Simulation summary

| compound | space group | system | functional | remark | result | expt. |
|---|---|---|---|---|---|---|
| Sr₂SnPbO₆ | P4mm | - | SevenNet-0 (machine-learned potential) | - | softest optical mode frequency at q = 0 (negative if unstable) 38.71 cm⁻¹ | - |
| Hf₂TaS₂Se₄ | - | atomically thin sheet | r2SCAN meta-GGA | - | density of states within about 0.2 eV of the Fermi energy 0.295 states/eV per atom | - |
| Li₄AgF₅ | C2/m | +1.5% biaxial strain in the (001) plane | DFT (PBEsol) | - | ΔE vs. the undeformed cell 0.987 meV/atom; mean in-plane normal stress in the tension-positive convention 1.479 GPa | - |
| H₄MgO₂Cl₂ | C2/m | - | DFT (PBEsol) | - | calculated minimum direct band gap 5.425 eV | - |
| MnNi₂Au | Pmm2 | - | DFT-LDA | - | total magnetic moment per atom 1.2 μ_B/atom | - |
| CuBiO₃ | R3̄c | - | SevenNet-0 (machine-learned potential) | - | formation energy per atom -0.8 eV/atom | - |
| Co3Bi2S2 | C2/m | - | WC | - | formation energy per atom -0.3 eV/atom | - |
| CoNi₂Si₆ | Immm | - | GFN1-xTB (tight binding) | - | volume 14 Å³ per atom | - |
| LiF₂ | Cmce | on the lattice of AgF2 | r²SCAN+rVV10 | - | density of states within about 0.4 eV of the Fermi energy 1.365 states/eV per atom; highest Γ-point phonon frequency of the simulation cell 482.9 cm⁻¹ | - |
| CdCl2-type CoCl₂ | - | -0.8% uniaxial strain along [11-20] | B3LYP | - | largest local spin magnetic moment μ_spin 2.644 μ_B | unstrained CoCl2 (rhombohedral, R-3m): ordered moment 3.1 μB (for Co, neutron diffraction) |
| Ba₂ZrTiO₆ | P4mm | - | DFT (PBE) | doubtful | cell length c 8.243 Å | - |
| Na4BN2Cl | P4/mmm | - | PET-OMat-S (machine-learned potential) | - | softest optical mode frequency at q = 0 (negative if unstable) 82.76 cm⁻¹ | - |
| Bi₃SbS₆ | - | atomically thin sheet | HSE06@PBE | doubtful | CBM depth below vacuum 5.0 eV | - |
| AgAl3 | Pm-3m | - | EAM (force field) | - | vL (polycrystal) 5.319 km s⁻¹; speed of sound (shear waves, polycrystal) 2.420 km s⁻¹; Debye temperature derived from elastic moduli 317.8 K | - |
| B2 CoFe | - | - | r2SCAN meta-GGA | - | total magnetic moment per atom 2.4 μ_B/atom | net moment 2.42 μB/atom (at room temperature, by vibrating sample magnetometry, on an annealed powder) |
| ZrIr₄Zn | F4̄3m | - | DFT-LDA | - | volume 16 Å³ per atom | - |
| RhCuAl₂ | P4/mmm | - | DFT (PBEsol) | - | formation energy per atom -0.7 eV/atom | - |
| Ta₂W₂C₃N | Fmm2 | - | DFT (PBE) | - | maximum distance from N to its first-shell neighbors 2.234 Å | - |
| ZrBeSi | P6₃/mmc | -2% biaxial strain in the (11-20) plane | DFT-LDA | - | volume 14 Å³ per atom | - |
| LiBaScTeO₆ | F4̄3m | - | DFT (PBE) | - | volume 12 Å³ per atom | - |
| La₂AgZnSb₄ | P4̄m2 | -3% biaxial strain in the (001) plane | PET-OMAD-S (machine-learned potential) | - | volume 25 Å³ per atom | - |
| MgHF | F4̄3m | - | DFT (PBEsol) | - | softest optical mode frequency at q = 0 (negative if unstable) 278.1 cm⁻¹; relative permittivity εr (electronic contribution, averaged over directions) 2.930; directionally averaged long-wavelength refractive index 1.712; optical birefringence (extraordinary minus ordinary) 0.000 | - |
| CoNi₆Cu | P4/mmm | - | MACE-MPA-0 (machine-learned potential) | - | formation energy per atom 0.0 eV/atom | - |
| ZrSi₃O₈ | P3m1 | - | SevenNet-l3i5+D3(BJ) (machine-learned potential) | - | volume 20 Å³ per atom | - |